matlockite-type BaFCl (space group No. 129), at a pressure of 1.5 GPa; PET-OMAD-S (machine-learned potential); G_VRH: 20.39 GPa; VRH-averaged elastic modulus E: 54.19 GPa; C11: 80.70 GPa; C12: 34.28 GPa; C13: 42.70 GPa; C33: 73.02 GPa [observed: BaFCl (P4/nmm) at ambient pressure: C11 71.9 GPa (sound velocities), C12 28.2 GPa (sound velocities), C13 31.9 GPa (sound velocities), C33 65.6 GPa (sound velocities)]
sodium chloride (NaCl), at a pressure of 2 GPa; GW (G0W0 from PBEsol); computed min. direct gap: 8.271 eV [observed: NaCl (Fm-3m) at ambient pressure: band gap 8.97 eV]
cubic ordered ZnTe₀.₇₅Se₀.₂₅ (space group No. 215); PBEsol; B_0: 53 GPa
rhombohedral ordered Mg₀.₅Zn₀.₅O (space group No. 166); rigid-ion Morse (force field); volume: 9.3 Å3/atom
cubic intermetallic VZn₃ (space group No. 221), at a pressure of 2 GPa; LDA; volume: 12.6 Å3/atom [observed: VZn3 (Pm-3m) at ambient pressure: volume 14.24 Å³/atom (diffraction)]
cubic BAs, +3% isotropic strain within the (001) plane; PBEsol (remark: without LO-TO splitting); highest optical phonon frequency at Γ: 667 cm⁻¹ [observed: unstrained BAs (zinc blende, F-43m): highest zone-centre phonon 697.7 cm⁻¹ (single crystal, Raman spectroscopy)]
trigonal magnesium beryllium nitride (MgBe₂N₂) (space group No. 164), -1% [0001] uniaxial strain; PBEsol; computed min. direct gap: 5.140 eV
InGaN2 (space group R-3m), +2% uniaxial strain along [0001]; revPBE; computed min. direct gap: 0.707 eV [observed: In0.5Ga0.5N (alloy, wurtzite, P63mc): band gap 1.75 eV (film, 295 K, optical absorption)]